Simulation summary

r²SCAN+D3(BJ) predicts that CaCu₂Ga₃ [P6/mmm] has a density of states N(E) averaged over approximately E_F ± 0.4 eV of 0.242 states/eV per atom.
r²SCAN+SOC predicts that the (100) surface of Rh3In [Pmmn] (4.5 Å film) has an electron work function of 4.71 eV.
GFN1-xTB (tight binding) predicts that C substituting for Se (6-fold site) in Ti3Se4 [P63/m] (1 in 16) (remark: doubtful: the average over energy may be far from the value at the Fermi level itself, and can even change the other way) has a density of states N(E) averaged over approximately E_F ± 0.4 eV of 2.522 states/eV per atom.
MS-PBEl predicts that UTcC₂ [Pnma] has a calculated bandgap energy of 0.00 eV.
r²SCAN+D3(BJ) predicts that a 2D sheet of BiGaSnTe [R3m] (N = 2 layers) (remark: doubtful) has an ionization potential of 3.97 eV.
PBEsol+U gives a (001)-oriented film of MgY₂Se₃ (~9 Å thick, indexed on the ordered crystal's axes) a density of states N(E) averaged over approximately E_F ± 0.2 eV of 0.537 states/eV per atom.
HISS+SOC gives Cd(Sb) in Ti₂PSb [P6₃/mmc] (25% Cd substitution) a density of states N(E) averaged over approximately E_F ± 0.4 eV of 0.371 states/eV per atom.
DFT (LDA) predicts that the (111) surface of Sc3Sn [Pm-3m] (5.1 Å film) has a density of states N(E) averaged over approximately E_F ± 0.2 eV of 1.616 states/eV per atom.
PET-MAD-S 1.6 (machine-learned potential) predicts that InGa₄AlAs₆ [P3] has a Hill-averaged shear modulus G_H of 37.21 GPa, a polycrystalline Young's modulus (Hill) of 93.32 GPa, a C11 of 117.5 GPa, a C12 of 42.11 GPa, a C13 of 27.70 GPa and a C33 of 138.8 GPa.
HISS predicts that Cd₅S₃Se₂(100) surface [Imm2] (thickness t = 8.4 Å) has a CBM depth below vacuum of 3.94 eV.
SevenNet-0 (machine-learned potential) gives FePtCu₂ [I-4m2] an incompressibility of 156 GPa.
DFT (PBEsol) gives the (010) surface of Cu3Nb2O8 [P-1] (9.6 Å film) (remark: not the ground state; doubtful) a surface formation energy of 2.14 J/m².
MACE-MPA-0 (machine-learned potential) gives MnRuCoSn(110) surface [F-43m] (thickness t = 8.6 Å) a surface formation energy of 1.54 J/m².
hybrid DFT (HSE06) gives barium chromate(100) surface [I4₁/amd] (thickness t = 3.9 Å) a calculated E_g^dir of 4.556 eV. Experimentally, bulk BaCrO4 (Pnma) has a band gap of 2.63 eV (powder, UV-visible diffuse reflectance).
DFT (PBEsol) gives CaZn₂Bi₂(11-20) surface [P-3m1] (thickness t = 9.1 Å) a surface formation energy of 0.43 J/m².
DD-RSH-CAM predicts that Te(S) in silver zinc tin sulfide [I-42m] (1 of 16 replaced) has a calculated largest E_g near the Fermi energy of 1.224 eV and a calculated E_LUMO − E_HOMO of 1.224 eV.